rock salt manganese selenide was studied in MACE-MPA-0 (machine-learned potential) (remark: not the ground state), where its mean atomic volume equals 20 Å³/atom. Experimentally, it has a volume of 20.66 Å³/atom (diffraction).

YMn2Si2 (I4/mmm) was studied in DFT-HSE06, where its total magnetic moment per atom equals 1.6 μB per atom.

Within DFT-PBEsol, MgPo (F-43m) is found to have a bulk modulus B_0 of 31 GPa.

Within DFT-PBEsol, ordered Sr0.5Ca0.5HfN2 (P4mm) (+0.8% biaxial strain in the (001) plane) is found to have a mean atomic volume of 16 Å³/atom.

In2PbI6 (R3) was studied in DSH, where its calculated bandgap energy equals 2.0 eV.

Li2PbGeS4 (I-42m) (on the lattice of Li2PbGeSe4) was studied in DFT-HSE06, where its calculated bandgap energy equals 2.9 eV. In experiments on unstrained Li2PbGeS4 (tetragonal, I-42m), the band gap is 2.41 eV.

Cu2SnGaP4 (I-4) was studied in MACE-MPA-0 (machine-learned potential), where its G_H equals 18.81 GPa, its aggregate Young's modulus Y (VRH) equals 51.47 GPa, its C11 equals 77.51 GPa, its C12 equals 58.52 GPa, its C13 equals 56.53 GPa and its C33 equals 89.74 GPa.

Within r²SCAN+SOC, Nb4VRu (P4/mmm) is found to have a mean density of states in a window of roughly ±0.2 eV centred on E_F of 0.880 states/eV per atom.

Ta3MoAsP3 (Amm2) was studied in DFT-PBEsol, where its mean atomic volume equals 16 Å³/atom.

Within PET-OMat-S (machine-learned potential), La4SnSeS2 (I-4m2) is found to have a G_H of 32.40 GPa, an aggregate Young's modulus Y (VRH) of 83.23 GPa, a highest Γ-point phonon frequency of the simulation cell of 245.2 cm⁻¹, a ΔE_mix vs. I4/mmm La4SnSe3 and I4/mmm La4SnS3 of 0.871 meV atom⁻¹, a Poisson's ratio (Voigt–Reuss–Hill average) of 0.284 and an aggregate compressional wave velocity V_P of 4.277 km s⁻¹.

LaAuSn (P6_3mc) (+2% biaxial strain in the (0001) plane) was studied in DFT-r2SCAN, where its unit-cell parameter a equals 4.856 Å, its unit-cell edge length c equals 7.841 Å, its mass per unit volume equals 9.430 g/cm^3, its avg. NN distance r_NN equals 2.982 Å, its shortest bond length from Sn to its first coordination sphere equals 2.885 Å and its longest Sn bond length in the first coordination shell equals 2.885 Å. Experimentally, unstrained LaAuSn (LiGaGe-type hexagonal, P63mc) has a = 4.738, c = 7.863 Å (single crystal, 296 K, single-crystal XRD).

Within DFT-PBEsol, BaScSb (P4/nmm) is found to have a mass per unit volume of 5.295 g/cm^3, an avg. NN distance r_NN of 3.147 Å, a unit-cell parameter a of 4.612 Å, a unit-cell edge length c of 8.964 Å and a mean Sc-site bond distance (CN = 8) of 3.120 Å.

B2 VRu (Pm-3m) was studied in HISS, where its mean density of states in a window of roughly ±0.4 eV centred on E_F equals 1.052 states/eV per atom.

K2Cd2OSe2 (C2/m) (+3% biaxial strain in the (010) plane) was studied in DFT-r2SCAN, where its lowest zone-centre optic mode frequency (negative when imaginary) equals 58.60 cm⁻¹.

ordered SiS0.5Te1.5 (Cm) was studied in r²SCAN+D3(BJ), where its calculated bandgap energy equals 0.9 eV.

CoPt3 (R-3m) was studied in AM05+SOC, where its total magnetic moment per atom equals 0.7 μB per atom. In experiments on Co0.25Pt0.75 (Pm-3m), the saturation moment per atom is 0.61 μB.

Sc2S2Se (Immm) was studied in TASK, where its average electron effective mass equals 0.58 m0.

Within DFT-r2SCAN, ordered Sc3Ag2Al0.5In0.5 (I4/mmm) (on the lattice of Sc6Cu4AlIn) is found to have a lowest zone-centre optic mode frequency (negative when imaginary) of 63.37 cm⁻¹.

Within DFT-HSE06, AuGaTeSe (I2_12_12_1) is found to have a calculated bandgap energy of 0.3 eV.

wolframite-type gallium niobate was studied in DFT-r2SCAN (remark: without LO-TO splitting), where its highest optical phonon frequency at Γ equals 826 cm⁻¹.

Within PET-MAD-S 1.6 (machine-learned potential), Y2ZnSi (Amm2) is found to have a formation energy of -0.7 eV per atom.

Within DFT-PBEsol, CdPbC4N4S4 (C2) (remark: without LO-TO splitting) is found to have a highest optical phonon frequency at Γ of 2014 cm⁻¹.

GaCl2Br (C2/m) (at 1.5 GPa) was studied in r²SCAN+D3(BJ), where its unit-cell parameter a equals 11.49 Å, its cell parameter along the b axis equals 6.666 Å, its unit-cell edge length c equals 6.920 Å, its mass per unit volume equals 3.363 g/cm^3, its avg. NN distance r_NN equals 2.193 Å and its shortest bond length from Br to its first coordination sphere equals 2.261 Å.

Within rSCAN, Al4NPBi2 (Pm) is found to have a mean density of states in a window of roughly ±0.2 eV centred on E_F of 0.194 states/eV per atom.

Within DFT-PBEsol, Zr2AlN (R-3m) is found to have a mean atomic volume of 16 Å³/atom.

Within r²SCAN0, BeZn3Se4 (Pm) (+1.6% biaxial strain in the (010) plane) is found to have a calculated bandgap energy of 3.7 eV.

GaAl4N2P3 (I-4m2) was studied in DFT-r2SCAN, where its unit-cell parameter a equals 3.579 Å, its unit-cell edge length c equals 24.60 Å, its mass per unit volume equals 3.147 g/cm^3, its avg. NN distance r_NN equals 2.122 Å, its shortest bond length from Ga to its first coordination sphere equals 2.292 Å and its longest Ga bond length in the first coordination shell equals 2.292 Å.

Within DFT-r2SCAN, SrMg5P4 (P-3m1) (remark: doubtful: two programs disagree under PBEsol) is found to have a birefringence Δn (n_e − n_o) of 0.075.

Mg3HgS2SeTe (Cm) was studied in DFT-HSE06 (remark: doubtful), where its harmonic mean of the directional hole effective masses equals 0.650 m0.

Ti3AlN2 MAX phase was studied in DFT-PBEsol (remark: without LO-TO splitting), where its highest optical phonon frequency at Γ equals 587 cm⁻¹.

Within PET-MAD-S 1.6 (machine-learned potential), pyrite-type tin dioxide (Pa-3) (-0.5% uniaxial strain along [111]) is found to have a mean atomic volume of 11 Å³/atom. As measured, unstrained SnO2 (P42/mnm) has a volume of 11.97 Å³/atom (diffraction).

CaInCrF6 (P312) (on the lattice of CaInVF6) was studied in PBEsol+DMFT, where its maximum long-time d-shell magnetic moment in the paramagnetic phase equals 2.938 μ_B and its largest unscreened (instantaneous) d-shell local moment equals 3.019 μ_B.